[DFT-HSE06] AgMg2AlSe4 [I-42m]: calculated band-gap energy = 2.86 eV
[r2SCAN+rVV10] AuPbAsO4 [P-1]: volume per atom = 15.6 A^3/atom
[rVV10] Al2Ge [P63/mmc]: volume per atom = 23.3 A^3/atom
[mTASK] InYTe2 [Cm]: calculated band-gap energy = 0.49 eV
[DFT-r2SCAN] Ga2Al2As3Bi [Fmm2] (remark: doubtful): average electron effective mass = 0.06 m0
[DFT-r2SCAN] Zn7Se4S2Te [Cm]: volume per atom = 22.5 A^3/atom
[DFT-PBEsol] Rh4Cu [I4/m]: C33 = 390.1 GPa, C44 = 167.3 GPa, highest zone-center phonon frequency of the computed cell = 231.4 1/cm, ν_H = 0.288, longitudinal sound speed in the polycrystalline material = 6.071 km/s, v_t (polycrystal) = 3.313 km/s
[r2SCAN+D4] Rb2MgH4 [I4/mmm]: volume per atom = 17.0 A^3/atom
[SevenNet-l3i5 (machine-learned potential)] ordered Ga0.4Al0.6P [Cm]: volume per atom = 20.8 A^3/atom
[rVV10] In2AlGaO6 [Cm]: E_f = -2.06 eV per atom
[HISS] SrZn3Si [I4mm] (remark: doubtful): density of states N(E) averaged over approximately E_F ± 0.2 eV = 0.231 states/eV per atom
[DFT-PBEsol] YAlO3 [R-3c], +1.2% (0001) biaxial strain: volume per atom = 10.2 A^3/atom; vs experiment: unstrained YAlO3 (P63/mmc): volume = 12.34 Å³/atom (diffraction)